DFT results

When CuCo7 [No. 123] is calculated with WC, the net moment is 1.42 μB per atom.

We ran DFT-PBE on Mg2CdPAs [No. 156] ((0001) in-plane biaxial strain of +1.2%) and found that its energy relative to the unstrained cell is 2.185 meV/atom and its mean in-plane stress, positive in tension is 1.449 GPa.

When CSi3O8 [C2/m] is calculated with r²SCAN+D3(BJ), the energy of formation is -1.96 eV per atom.

When CdSiN2 [P-6m2] (on the lattice of HgSiN2) is calculated with DFT (LDA), the density of states within about 0.2 eV of the Fermi level is 0.386 states/eV per atom and the mean Fermi velocity is 4.067 10⁵ m/s.

We ran DFT-PBEsol on Pb2BiVO6 [No. 123] (under 3 GPa) (remark: not the ground state) and found that its lattice constant a is 4.124 Å, its lattice constant c is 8.057 Å, its density is 9.336 g/cm³, its mean distance to the nearest neighbour is 2.105 Å, its shortest distance from V to its first shell of neighbours is 1.789 Å and its longest distance from V to its first shell of neighbours is 1.789 Å.

When ScCu2AlO4 [No. 164] is calculated with DFT-PBEsol, the mean electron mass is 0.62 electron masses.

When Sr2SnS4 [No. 40] ((010) in-plane biaxial strain of -1.2%) is calculated with DFT-PBEsol, the energy relative to the unstrained cell is 2.200 meV/atom and the mean in-plane stress, positive in tension is -1.079 GPa.

When CuPt-ordered In2PAs ((0001) in-plane biaxial strain of +3%) is calculated with PET-OMAD-S+D3(BJ) (machine-learned potential), the lowest optical phonon at the zone centre (negative if imaginary) is 44.98 cm⁻¹.

We ran PET-MAD-S 1.6 (machine-learned potential) on wurtzite magnesium telluride (+2.4% (11-20) biaxial strain, out-of-plane dimension fixed) and found that its energy relative to the unstrained cell is 9.502 meV/atom and its mean in-plane stress, positive in tension is 1.791 GPa.

When magnesium tin nitride [No. 156] is calculated with DFT-r2SCAN, the elastic constant C44 is 53.79 GPa, the Poisson's ratio (Hill average) is 0.286, the longitudinal speed of sound in a polycrystal is 6.437 km/s, the transverse speed of sound in a polycrystal is 3.525 km/s and the elastic Debye temperature is 485.1 K.

When W2Mo [No. 164] ((0001) in-plane biaxial strain of +3%) is calculated with PET-MAD-S 1.6 (machine-learned potential), the energy relative to the unstrained cell is 34.63 meV/atom and the mean in-plane stress, positive in tension is 11.57 GPa.

When CsO2 (I4/mmm) at ambient pressure is measured, the volume is 24.55 Å³/atom (diffraction). We ran DFT-PBE on tetragonal CsO2 [I4/mmm] (at 0.5 GPa) and found that its volume is 23.8 Å³ per atom.

When ZnCdGeSiO6 [No. 146] is calculated with MACE-MPA-0 (machine-learned potential), the energy of formation is -1.90 eV per atom.

We ran DFT-PBE on a sheet of CdFeBr4 (on the lattice of MnFeBr4) and found that its net moment is 0.67 μB per atom.

When Fe2CoNiB4 [No. 6] (+2% (001) biaxial strain, out-of-plane dimension fixed) is calculated with DFT-PBE, the net moment is 0.17 μB per atom.

We ran PBE+D3(BJ) on Mo2SSe3 [No. 164] (ordering with P-3m1 symmetry, 20% of pairs unlike) and found that its energy relative to the P-6m2 order is -1.572 meV/atom.

When LaYAl2O6 [No. 123] is calculated with MACE-MPA-0 (machine-learned potential), the volume is 10.7 Å³ per atom.

When P2O2S [No. 139] is calculated with MACE-MPA-0 (machine-learned potential), the lowest optical phonon at the zone centre (negative if imaginary) is -408.1 cm⁻¹.

When NbMoSSe3 [P3m1] is calculated with GFN1-xTB (tight binding) (remark: doubtful: it relaxed to a cell whose proportions differ from the given one's by over 8%), the volume is 18.2 Å³ per atom.

We ran DFT-PBEsol on SiGe5N8 [No. 6] ((001) in-plane biaxial strain of +1.5%) and found that its energy relative to the unstrained cell is 5.840 meV/atom and its mean in-plane stress, positive in tension is 5.252 GPa.

We ran DFT-PBE on Sr2PtTeO6 [C2/m] (remark: doubtful: it includes the strain energy of another functional's geometry) and found that its energy of formation is -1.66 eV per atom.

When LiAgSb2O6 [No. 155] is calculated with DFT-PBEsol, the energy of formation is -1.36 eV per atom.

When NiAg2Al3 [P4/mmm] (-1.5% biaxial strain in the (001) plane) is calculated with DFT-PBE, the strain normal to the (001) plane is 2.961 %.

In experiments on unstrained Na2MoO4 (Fd-3m), the refractive index is 1.714 (powder, at 589 nm, grain immersion). When α-disodium molybdate ((001) in-plane biaxial strain of +2%) is calculated with DFT-PBEsol, the lowest optical phonon at the zone centre (negative if imaginary) is 100.3 cm⁻¹, the mean electronic relative permittivity is 2.904, the long-wavelength refractive index (mean over directions) is 1.704 and the birefringence (extraordinary less ordinary index) is -0.012.